DFT results

Task: estimate the DFT-PBE result for MnCoIn2 (space group P4/mmm).
Answer: mean atomic volume 16.6 Å³ per atom

Q: What does DFT-PBEsol give for Na2HgSn (space group F-43m)?
A: The mean atomic volume is 23.3 Å³ per atom.

Q: What does rigid-ion Morse (force field) give for orthorhombic ordered Ge0.25Si0.75O2 (space group Pmmm, no. 47)?
A: The mean atomic volume is 8.6 Å³ per atom.

Q: What does DFT-r2SCAN give for orthorhombic RbO (space group Immm, no. 71)?
A: The mean atomic volume is 22.2 Å³ per atom.

Task: estimate the PBE+D4 result for orthorhombic GaAl2As3 (space group Imm2, no. 44).
Answer: mean atomic volume 22.9 Å³ per atom

Q: What does WC give for rhombohedral Ga2Se3 (gallium(III) selenide) (space group R-3c, no. 167)?
A: The mean atomic volume is 21.9 Å³ per atom.
In experiments on Ga2Se3 (Cc), the volume is 24.56 Å³/atom (diffraction).

Q: What does AM05 give for Zn4SSeTe2 (space group Pm)?
A: The mean atomic volume is 25.1 Å³ per atom.

Task: estimate the DFT-PBE result for trigonal PbAl2HfO6 (space group P-3m1, no. 164).
Answer: mean atomic volume 12.5 Å³ per atom

Task: estimate the DFT-PBEsol result for MnHgSeTe (space group P3m1) (remark: not the ground state).
Answer: mean atomic volume 29.5 Å³ per atom

Task: estimate the DFT-PBE result for monoclinic ordered ZrSi1.5Ge0.5 (space group C2, no. 5).
Answer: mean atomic volume 17.1 Å³ per atom

Q: What does MACE-MPA-0 (machine-learned potential) give for orthorhombic Co9Cu (space group Amm2, no. 38)?
A: The mean atomic volume is 11.0 Å³ per atom.

Task: estimate the DFT-PBEsol result for CoPtNi2Si4 (space group P21/m).
Answer: mean atomic volume 12.6 Å³ per atom